Computed values

SCAN run on AlPO4 (space group I-4) finished: theoretical lowest direct band-gap energy E_dir = 6.448 eV
PBEsol run on tetragonal ordered W₀.₅Mo₀.₅Si₂ (space group P4/mmm, tetragonal) finished: C33 = 543.6 GPa, C44 = 207.7 GPa, νH = 0.168, vL (polycrystal) = 7.714 km s⁻¹, transverse wave speed cT in a polycrystalline solid = 4.875 km s⁻¹, θD from the mean sound velocity = 673.5 K
r2SCAN run on vacancy-ordered double perovskite Cs2PtBr6 (space group Fm-3m) finished: theoretical lowest direct band-gap energy E_dir = 1.598 eV; vs experiment: optical gap = 1.88 eV (powder)
r2SCAN run on rhombohedral TiZrGe (space group R3m, rhombohedral) finished: theoretical bandgap energy = 0.00 eV